Hf2TiVO8 in C222 | DFT-LDA | largest single-site spin moment (m_max) 0.843 Bohr magnetons
rhombohedral ordered Ga0.5Al1.5O3 in R3 | HSE | theoretical largest eigenvalue gap in the neighborhood of the Fermi level 7.109 eV | theoretical energy separation between the highest filled and lowest empty states 7.109 eV [experimental value: Ga0.5Al1.5O3 (alloy, R-3c): band gap 7.88 eV (film, XPS energy-loss onset)]